Compound, Space group, Case, Theory, Result, expt.
tetragonal zircon BiVO4, I41/amd, -, DFT-r2SCAN, shear modulus 38 GPa; Young's modulus 103 GPa, -
tetragonal LiHfPd2Sb2, "I-42d, No. 122", -, DFT-PBE, volume 21.1 Å³ per atom, -
tetragonal Zn3Te2S, "I-4m2, No. 119", -, DD-RSH-CAM with spin-orbit coupling, calculated excess of the least direct gap over the band gap by DD-RSH-CAM 0.00 eV, -
Cu2FeS6, Pnnm, -, DFT-PBE, net moment 0.00 μB per atom, -
orthorhombic PCl2F, "Pnma, No. 62", -, r²SCAN+D4, density 2.01 g/cm³; energy above competing phases 36 meV/atom, -
tetragonal Re2Os2IrAl5, "P4mm, No. 99", -, DFT-r2SCAN, energy of formation -0.58 eV per atom, -
gamma-LiFeO2, -, -, r²SCAN+U, net moment 0.00 μB per atom, -
tetragonal HfCo3, "P-4m2, No. 115", -, DFT-r2SCAN, volume 13.1 Å³ per atom, -
orthorhombic LiMnPO4, "Pna2_1, No. 33", -, r²SCAN+U, volume 12.5 Å³ per atom, LiMnPO4 (Pnma): volume = 10.81 Å³/atom (diffraction)
monoclinic Cr2F5, "C2/m, No. 12", -, r²SCAN+U, largest atomic moment 3.04 μB; magnetisation 0.67 T; lead of parallel spins over the best other order 2 meV per magnetic atom, "Cr2F5 (C2/c): ordered moment = 3.59 μB (for Cr, the larger of two sites', assigned to Cr²⁺, at 2 K, by neutron diffraction, on a powder)"
hexagonal Ca2Rh6Pt3B6, "P6/mmm, No. 191", -, DFT-r2SCAN, net moment 0.00 μB per atom, -
TiRuP, Pnma, no spin, DFT-r2SCAN, density 7.27 g/cm³; cohesive energy 5.90 eV/atom; states at Fermi level 0.72 per eV per atom, -
tetragonal Cs2EuI4, "I4/mmm, No. 139", -, DFT-r2SCAN, calculated least direct gap 1.40 eV, -
trigonal Hf5Sn2S12, "P-3m1, No. 164", spin polarization neglected, DFT-PBE, density 4.73 g/cm³; cohesive energy 5.27 eV/atom, -
orthorhombic Eu3SiO, "Pnma, No. 62", -, DFT-PBE, largest atomic moment 6.60 μB; magnetisation 2.07 T; size of the spin polarisation at Fermi level 100 %; lead of parallel spins over the best other order 50 meV per magnetic atom, -
triclinic K2BiAuO4, "P-1, No. 2", -, DFT-r2SCAN, net moment 0.00 μB per atom, -